{"compound": "zinc telluride (ZnTe)", "space_group": "F4̄3m", "method": "PBEsol", "V/N [Å³/atom]": 28.0, "experiment": "volume 28.22 Å³/atom (diffraction)"}
{"compound": "Br1 P1 W1", "space_group": "R3m", "method": "PET-OMAD-S+D3(BJ) (machine-learned potential)", "heat of formation [eV per atom]": -0.20}
{"compound": "HfSSe", "space_group": "P3m1", "system": "sheet, 1 layer", "method": "vdW-DF-cx", "remark": "doubtful", "CBM depth below vacuum [eV]": 4.94}
{"compound": "As2 Cu1 Y1", "space_group": "P4/nmm", "method": "r²SCAN", "density of states within about 0.4 eV of the Fermi energy [states/eV per atom]": 0.225}
{"compound": "CsRbSnBr6", "space_group": "F-43m", "system": "(110) surface, 7.9 Å film", "method": "PBE", "calculated Eg [eV]": 1.71}
{"compound": "CsSbF6", "space_group": "R-3", "system": "(11-20) surface, 12.2 Å film", "method": "revPBE+D3", "calculated Eg [eV]": 4.35}
{"compound": "MnRuAs", "space_group": "P-62m", "method": "LDA", "density of states within about 0.4 eV of the Fermi energy [states/eV per atom]": 0.648, "DOS spin polarization near EF [%]": -24.84, "largest local magnetic moment (spin contribution) [Bohr magnetons]": 3.637}
{"compound": "Li1 Mg1 P1", "space_group": "P6̄2m", "method": "PBEsol", "calculated largest eigenvalue gap in the neighborhood of the Fermi level [eV]": 0.212, "calculated E_gap (HOMO-LUMO) [eV]": 0.212, "experiment": "Li1 Mg1 P1 (F-43m): band gap 2.43 eV (optical)"}
{"compound": "HfZr4Ti2N7", "space_group": "Cm", "method": "PBEsol", "density of states within about 0.4 eV of the Fermi energy [states/eV per atom]": 0.357}
{"compound": "Ga1 Lu1 O3", "space_group": "C2/m", "method": "MACE-MPA-0 (machine-learned potential)", "arithmetic mean of the Voigt and Reuss shear moduli [GPa]": 59.21, "Young's modulus (Voigt–Reuss–Hill average) [GPa]": 154.6}
{"compound": "lithium gallium selenide (LiGaSe₂)", "space_group": "R3m", "system": "(112̄0) surface, film 12.2 angstroms in thickness", "method": "r2SCAN+D3(BJ)", "ionization potential [eV]": 5.85}
{"compound": "C40 tantalum disilicide(112̄0)", "system": "film 8.7 angstroms in thickness", "method": "PBEsol", "specific surface energy [J m⁻²]": 2.33}